{"compound": "Ce2Au2O2TeS", "space_group": "No. 74", "method": "SOGGA", "largest spin moment on one atom [μB]": 0.398}
{"compound": "Mg2GaAl3O8", "space_group": "No. 160", "system": "-2.4% biaxial strain in the (10-10) plane", "method": "r²SCAN", "remark": "doubtful", "hole mass (harmonic mean over directions) [m_e]": 3.022}
{"compound": "Ru2SiGe", "space_group": "No. 4", "system": "on the lattice of Fe2SiGe", "method": "HSE06", "theoretical smallest direct gap [eV]": 0.757, "measured": "unstrained RuSi0.5Ge0.5 (alloy, P213): band gap 0.2 eV (electrical transport)"}
{"compound": "Al8PAs3Sb4", "space_group": "No. 5", "system": "-0.75% uniaxial strain along [010]", "method": "r²SCAN", "remark": "doubtful", "mean electron mass [electron masses]": 0.33}
{"compound": "scheelite-type CaMoO4", "method": "WC", "mean electron mass [electron masses]": 2.77}
{"compound": "Sr2TeSe2", "space_group": "I4/mmm", "method": "vdW-DF-cx", "mean electron mass [electron masses]": 0.28}
{"compound": "Ge2S3H2", "space_group": "No. 148", "system": "+1.5% biaxial strain in the (0001) plane", "method": "MN12-SX", "theoretical smallest direct gap [eV]": 3.345}
{"compound": "Mo2NbTe6", "space_group": "C2/m", "method": "rev-vdW-DF2", "density [g/cm³]": 7.465, "mean distance to the nearest neighbour [Å]": 2.732, "lattice constant a [Å]": 17.55, "lattice constant b [Å]": 3.550, "lattice constant c [Å]": 8.212, "β of the conventional cell [°]": 114.0}
{"compound": "PdPtNiSi3", "space_group": "No. 25", "method": "RPA@r²SCAN", "remark": "doubtful: it includes the strain energy of another functional's geometry", "energy of formation [eV per atom]": -0.23}
{"compound": "KLaHf2O6", "space_group": "No. 38", "method": "BLYP", "mean electron mass [electron masses]": 0.71}
{"compound": "SbCr2AlO6", "space_group": "No. 146", "method": "PBEsol", "net moment [μB per atom]": 0.60}
{"compound": "Sc4Pd2AgIn", "space_group": "No. 166", "system": "+0.5% biaxial strain in the (11-20) plane", "method": "PBEsol", "density of states within about 0.2 eV of the Fermi level [states/eV per atom]": 0.728, "energy relative to the unstrained cell [meV/atom]": 0.364, "mean in-plane stress, positive in tension [GPa]": 0.707}
{"compound": "K3NaAg2SbBi", "space_group": "No. 6", "system": "Pm order with 52% unlike pairs", "method": "LDA", "remark": "doubtful: it includes the strain energy of another functional's geometry", "energy relative to the Pm order with 48% unlike pairs [meV/atom]": 2.102}
{"compound": "La2TaPt4Si3", "space_group": "No. 115", "system": "on the lattice of Ca2TaPt4Si3", "method": "HSE06", "theoretical band gap [eV]": 0.00}
{"compound": "V4HfSiN2", "space_group": "No. 187", "method": "HSE12s", "density of states within about 0.2 eV of the Fermi level [states/eV per atom]": 0.506}
{"compound": "PTeF3", "space_group": "No. 31", "system": "at 8 GPa", "method": "r²SCAN+D3(BJ)", "mean electron mass [electron masses]": 0.77}